DFT (r2SCAN) predicts that ordered Hf0.5Zr0.5W2 (F-43m) (on the lattice of HfZrCo4) has an electronic density of states near the Fermi level (within about 0.2 eV) of 0.341 states/eV per atom.
WC gives Pt2NiCu9 (Cmmm) (remark: doubtful: it includes the strain energy of another functional's geometry) an E_form of -0.1 eV per atom.
MACE-MPA-0 (machine-learned potential) gives Co2Cu2O6Te (C2/m) a Hill shear modulus of 30.83 GPa, a VRH-averaged elastic modulus E of 81.59 GPa, a ν (Hill average) of 0.323, a longitudinal sound speed in the polycrystalline material of 4.811 km/s, a polycrystalline transverse sound velocity of 2.458 km/s and a Debye temperature ΘD from the average sound velocity of 341.3 K.
DFT-PBEsol predicts that C10H34N4Na2O22P4 (P-1) (remark: doubtful: it includes the strain energy of another functional's geometry) has an E_form of -1.0 eV per atom.
PET-MAD-S 1.6 (machine-learned potential) gives ordered Pt2CuIn0.5Ga0.5 (P4/mmm) a bulk elastic modulus of 172 GPa.
optPBE-vdW gives Ag2CuSe4Si (I-42m) an E_form of -0.2 eV per atom.
r2SCAN-L gives BrCaCsO6Sr (R3) (remark: doubtful: it includes the strain energy of another functional's geometry) an E_form of -1.3 eV per atom.
hybrid DFT (HSE06) predicts that CCrN2Ti2 (Fmm2) (at 4 GPa) has a computed electronic band gap of 0.0 eV.
DFT (LDA) gives Mg3Y3RhAgZn (P-6) (remark: doubtful) an electronic density of states near the Fermi level (within about 0.2 eV) of 0.808 states/eV per atom.
AM05 gives rutile O2Sn (+3% biaxial strain in the (100) plane) a volume per atom of 12 Å3/atom. In experiments on unstrained O2Sn (P42/mnm), the volume is 11.91 Å³/atom (diffraction).
HSE06+D3(BJ) predicts that MoS2 (P-6m2) has a computed electronic band gap of 1.6 eV.
DFT-PBEsol gives ordered Ge0.5Sn0.5S0.75Te0.25 (Cm) a volume per atom of 23 Å3/atom.
hybrid DFT (HSE06) gives MnSe (P-3m1) an onset of the high-absorption region (α ≥ 10/μm) of 3.218 eV, a reflectivity at 589 nm of 19.91 %, a real part of the complex refractive index at 589 nm of 2.611, an Im(ñ) at 589 nm of 0.000, a real part of the complex refractive index at 193 nm of 2.211 and an Im(ñ) at 193 nm of 1.281. Experiment gives MnSe (Fm-3m) a refractive index of 3.12 (at 589 nm).
DFT (LDA) predicts that GeSe (P6_3/mmc) (+1.2% biaxial strain in the (10-10) plane) has a computed electronic band gap of 0.0 eV. Experimentally, unstrained GeSe (orthorhombic, Pnma) has a band gap of 1.16 eV.
EAM (force field) predicts that Co2FeNi9 (P4/mmm) (at 8 GPa) has a volume per atom of 11 Å3/atom.
DFT-PBEsol gives ZrSe (P-62m) an electronic density of states near the Fermi level (within about 0.2 eV) of 0.346 states/eV per atom, a Hill shear modulus of 39.78 GPa, a VRH-averaged elastic modulus E of 106.3 GPa, a single-crystal elastic constant C11 of 140.7 GPa, a single-crystal elastic constant C12 of 100.1 GPa and a single-crystal elastic constant C13 of 75.22 GPa.
DFT-PBEsol predicts that BaCaSb (P4/nmm) has a cell parameter a of 4.926 Å, a cell parameter along the c axis of 8.822 Å, a mass density of 4.641 g/cm3 and an average nearest-neighbour interatomic distance of 3.327 Å.
rSCAN predicts that face-centered cubic Ru (-0.5% biaxial strain in the (111) plane) has a volume per atom of 13 Å3/atom. Experimentally, unstrained Ru (P63/mmc) has a volume of 13.55 Å³/atom (diffraction).
hybrid DFT (HSE06) gives ordered Hf0.5Ti0.5MoO5 (P-1) (+2.4% uniaxial strain along [001]) a computed electronic band gap of 3.7 eV.
HSE06+D3(BJ) predicts that MoS2Se2Ti (P3m1) (-1.5% uniaxial strain along [11-20]) has a volume per atom of 18 Å3/atom.
r2SCAN+D3(BJ) gives IOSb (P4/nmm) a median photon energy hν for optical transitions of 4.523 eV.
PET-OMat-S (machine-learned potential) gives Ga3N4Sb (Cm) an E_form of 0.0 eV per atom.
PET-OMat-S (machine-learned potential) gives LaCoNb2O7Cl (P4/mmm) (remark: without LO-TO splitting) a highest-frequency Γ mode without LO–TO splitting of 958 1/cm.
DFT (LDA) gives MoNb3Se2Te6 (P3m1) (-1.5% uniaxial strain along [1-100]) an electronic density of states near the Fermi level (within about 0.4 eV) of 0.682 states/eV per atom.